Calculated properties

Formula; Symmetry; System; Theory; Result; experiment
Ba2H3NO6; P-62m; -1% uniaxial strain along [0001]; PBEsol; "frequency of the lowest Γ-point optical mode (negative values denote imaginary frequencies) -52.82 cm^-1; direction-averaged optical dielectric constant 2.985; mean long-wavelength refractive index 1.728; signed birefringence (nε − nω) -0.054"; unstrained Ba2H3NO6 (P-62m): size of the birefringence 0.08 (at 589.6 nm, retardation in a polarizing microscope)
C15 CaNi2; Fd-3m; at 1.5 GPa; PBE; average DOS within approximately ±0.2 eV of the Fermi level 0.924 states/eV per atom; -
CdCr3NiO8; R-3m; -; r²SCAN; largest local spin magnetic moment μ_spin 2.370 Bohr magnetons; -
BiS4Ta; P2/m; -; PBE+D3(BJ); S-site bond length averaged over the 3 nearest neighbours 2.613 Å; -
Li2In2SeS3; C2; -; PBEsol; "directional harmonic mean hole mass ⟨1/mh*⟩⁻¹ 0.547 m0; G_VRH 15.50 GPa; E_Hill 40.90 GPa; ν (Hill average) 0.320; isotropic aggregate VP 3.951 km/s"; -
NaBCl4; Cmcm; -; HSE06@PBE; theoretical Eg 6.95 eV; -
GeTa3C3Sn; R3m; -; PET-OMAD-S (machine-learned potential); K0 161 GPa; -
Ag2AuLu4Ru; R-3m; -; vdW-DF-cx; atomic volume 20.4 Å3/atom; -
zirconium diselenide (ZrSe2); P4_2/nmc; -; GFN1-xTB (tight binding); atomic volume 23.9 Å3/atom; -
CdHgSSe; Pmm2; -; PBEsol; E_f -0.41 eV per atom; -
Ni3S4; Fd-3m; -; PBEsol; atomic volume 14.4 Å3/atom; volume 15.10 Å³/atom (diffraction)
AlGaNi8Y2; Cmmm; biaxially strained by +1% in the (010) plane; LDA; average DOS within approximately ±0.4 eV of the Fermi level 0.659 states/eV per atom; -